Computed values

Q: What does vdW-DF give for the neutral Ga vacancy (site 2 of 4) in ordered GaTe0.75Se0.25 [P3m1] (32-atom cell) (remark: doubtful)?
A: The net spin moment of the cell is 0.306 μB and the largest spin moment on one atom is 0.064 μB.

Task: estimate the DFT-PBEsol result for In3Ga3As2P4 [Cm].
Answer: volume 23.6 Å³/atom

Q: What does SevenNet-0 (machine-learned potential) give for In3PAsSb [P3m1]?
A: The lowest optical phonon at the zone centre (negative if imaginary) is 33.61 cm⁻¹.

Task: estimate the DFT-r2SCAN result for ordered Mg0.5Hg0.25Zn0.25O(010) [Amm2] (12.0 Å film).
Answer: mean distance to the nearest neighbour 1.967 Å, distance between the film's outermost nuclei 10.69 Å and shortest distance between two atoms 1.873 Å

Task: estimate the DFT-PBE result for a (11-20) film of CdSiP2 (about 8 Å thick (on the ordered crystal's own axes)).
Answer: electron affinity 4.62 eV

Q: What does DFT-PBE give for an Au-on-Mg substitution (site 1 of 2) in MgZn2O3 [P3m1] (1 in 6)?
A: The substitution energy is 7.20 eV.

Measurements on Bi2Te2Se (R-3m) find a band gap of 0.3 eV (n-type).
Q: What does PBE0@PBE give for an atomically thin sheet of Bi2Te2Se [R-3m] (2 layers)?
A: The computed smallest direct gap is 1.276 eV.

Task: estimate the DFT-PBE result for GeSi3C3Sn [P3m1] (under -1.5% of biaxial strain in the (0001) plane (on the ordered crystal's own axes)) (remark: doubtful).
Answer: density of states within about 0.4 eV of the Fermi level 0.178 states/eV per atom

Q: What does DFT-PBEsol give for a Si-on-Al substitution (site 2 of 2) in Li9Al4 [P-1] (1 in 8) (remark: doubtful: it includes the strain energy of another functional's geometry)?
A: The substitution energy is -0.39 eV.

Q: What does rev-vdW-DF2 give for TaMoSe4 [P-6m2]?
A: The density of states within about 0.4 eV of the Fermi level is 0.371 states/eV per atom.

Task: estimate the B3LYP+D3(BJ)-ATM result for ordered Sc0.5In0.5N(11-20) [P3m1] (5.3 Å film).
Answer: ionization energy 5.13 eV

Task: estimate the DFT-PBE result for AuPdZn2(110) [Fm-3m] (8.8 Å film).
Answer: surface energy 0.91 J/m2

Experimentally, LiAg2Ge (Fm-3m) has a = 6.326 Å (diffraction).
Q: What does DFT-PBE give for LiAg2Ge [Fm-3m]?
A: The lattice constant a is 6.430 Å, the density is 7.378 g/cm³, the mean distance to the nearest neighbour is 2.784 Å and the shortest distance between two atoms is 2.784 Å.

Q: What does DFT-r2SCAN give for ThRu3B2 [P6/mmm]?
A: The elastic constant C33 is 403.5 GPa, the elastic constant C44 is 88.73 GPa, the Poisson's ratio (Hill average) is 0.303, the longitudinal speed of sound in a polycrystal is 5.833 km/s, the transverse speed of sound in a polycrystal is 3.101 km/s and the elastic Debye temperature is 433.2 K.

Q: What does DFT-PBE give for tetragonal silicon disulfide(110) [I-42d] (10.0 Å film)?
A: The electron affinity is 4.31 eV.

Q: What does DFT (LDA) give for a neutral Sn-on-S antisite defect (site 3 of 3) in Hf2SnS6 [P-3m1] (36-atom cell, from the pure elements) (remark: doubtful: it includes the strain energy of another functional's geometry)?
A: The formation energy is 3.81 eV.

Q: What does DFT (LDA) give for wurtzite aluminum phosphide(11-20) [P6_3mc] (5.8 Å film) (remark: doubtful: it includes the strain energy of another functional's geometry)?
A: The surface energy is 1.05 J/m2.

Q: What does DFT-PBEsol give for an atomically thin sheet of ordered PbGe3S1.5Se2.5?
A: The mean electron effective mass is 0.30 m_e.

Task: estimate the DFT-r2SCAN result for HfFeGe(10-10) [P-62m] (11.2 Å film) (remark: doubtful).
Answer: work function 4.04 eV

Q: What does DFT-PBE give for monoclinic GaAlO3(100) [C2/m] (11.7 Å film) (remark: doubtful: it includes the strain energy of another functional's geometry)?
A: The surface energy is 0.65 J/m2.

Q: What does DFT-PBE give for Br substituting for S in a sheet of GeS (1 in 16)?
A: The work function is 4.06 eV.

Q: What does DFT-PBEsol give for MnFe(110) [P4/mmm] (8.6 Å film) (remark: doubtful)?
A: The work function is 4.90 eV.

Task: estimate the PBE+D3(BJ) result for Sn2PbSi2Ge5 [C2] (remark: doubtful: it includes the strain energy of another functional's geometry).
Answer: energy of mixing from Sn2Si3Ge5 and Sn2Pb3Ge5 in the C2 structure 8.629 meV/atom

Task: estimate the vdW-DF2 result for TaMoN [P4/nmm].
Answer: density of states within about 0.2 eV of the Fermi level 0.292 states/eV per atom